compound	symmetry	system	method	cell volume per atom [A^3/atom]	measured
CaLa2FeO6	R-3	-	GGA-PBEsol	12.6	-
w-InN	-	+2.4% (0001) biaxial strain	GGA-PBEsol	15.8	unstrained InN (P63mc): volume = 15.39 Å³/atom (diffraction)
Au2Bi	P63/mmc	at 1.5 GPa	PBE+D3	21.5	Au2Bi (Fd-3m) at ambient pressure: volume = 20.87 Å³/atom (diffraction)
NbP	P-6m2	-	AM05	15.6	-